[PBEsol] rock-salt zinc sulfide: K0 = 100 GPa [experiment: bulk modulus 85 GPa (high-pressure phase, extrapolated to zero pressure, diamond-anvil powder XRD)]
[CHGNet 0.3.0 (machine-learned potential)] elpasolite K2NaScF6: K0 = 37 GPa
[PET-OMAD-S (machine-learned potential)] yttrium monotelluride (space group P-6m2): K0 = 64 GPa [experiment: YTe (Fm-3m): bulk modulus 67 GPa (powder, high-pressure energy-dispersive XRD)]
[PET-OMAD-S (machine-learned potential)] CaPd2Si2 (space group I4/mmm): K0 = 109 GPa
[PBEsol] zinc-blende BeS (space group F-43m): K0 = 97 GPa [experiment: bulk modulus 105 GPa]
[PBEsol] rock-salt BaTe (space group Fm-3m): K0 = 32 GPa [experiment: bulk modulus 30.5 GPa (rock-salt)]
[CHGNet 0.3.0 (machine-learned potential)] elpasolite K2NaInF6: K0 = 35 GPa
[PBEsol] NaBiSe2 (space group R-3m): K0 = 38 GPa
[PBEsol] zinc silicon nitride (space group P3m1): K0 = 184 GPa
[PBEsol] Zn3HgS4 (space group P-43m): K0 = 74 GPa
[MACE-MPA-0 (machine-learned potential)] Ta2VMoC2 (space group P3m1): K0 = 283 GPa
[PBEsol+D3(BJ)] Sr6SnPbO2 (space group Fm-3m): K0 = 55 GPa
[PET-OMAD-S (machine-learned potential)] B2 MgAu (space group Pm-3m): K0 = 86 GPa
[PBEsol] ZrNi2Si2 (space group Fmmm): K0 = 185 GPa
[PET-OMat-S (machine-learned potential)] IrPtAg2 (space group P4/mmm): K0 = 163 GPa
[MACE-MPA-0 (machine-learned potential)] ZrHfN2 (space group P-6m2): K0 = 249 GPa
[r2SCAN] RuAl6 (space group R-3): K0 = 129 GPa
[PET-OMAD-S (machine-learned potential)] MgSiS3 (space group R-3): K0 = 85 GPa
[PBEsol] half-Heusler magnesium silver antimonide: K0 = 67 GPa
[PBEsol] Ti2RuAl (space group Fm-3m): K0 = 171 GPa
[rev-vdW-DF2] graphite (C) (space group P63/mmc), +1.2% biaxial strain in the (0001) plane: K0 = 144 GPa [experiment: unstrained C (graphite, P63/mmc): bulk modulus 35.8 GPa (single crystal, 298 K, Reuss value from single-crystal elastic constants)]
[PBEsol] 3R-copper aluminum oxide: K0 = 182 GPa [experiment: bulk modulus 200 GPa (high-pressure X-ray diffraction)]
[PBEsol] CsBiSe2 (space group R-3m): K0 = 35 GPa
[PBEsol] Ni2AgSn (space group Fm-3m): K0 = 159 GPa
[PET-OMAD-S (machine-learned potential)] gamma-molybdenum monocarbide (space group P-6m2), at 10 GPa: K0 = 367 GPa
[PET-OMat-S (machine-learned potential)] GaB2As2Sb (space group I-4m2): K0 = 88 GPa
[PBE] bcc niobium: K0 = 169 GPa [experiment: bulk modulus 170.2 GPa (bcc)]
[PBE] MgO (space group Fm-3m), at 1.5 GPa: K0 = 159 GPa [experiment: MgO (Fm-3m) at ambient pressure: bulk modulus 164 GPa]
[PBEsol] Sr2SeO (space group P4/mmm): K0 = 56 GPa
[PET-OMAD-S (machine-learned potential)] zinc-blende ZnO: K0 = 143 GPa [experiment: ZnO (zincite, P63mc): bulk modulus 142.6 GPa (single crystal, 298 K, adiabatic, constant electric field)]
[PET-OMAD-S (machine-learned potential)] Li4Zn4AsP3 (space group P-43m): K0 = 65 GPa
[PET-OMAD-S (machine-learned potential)] Mg3TiB8 (space group P6/mmm): K0 = 174 GPa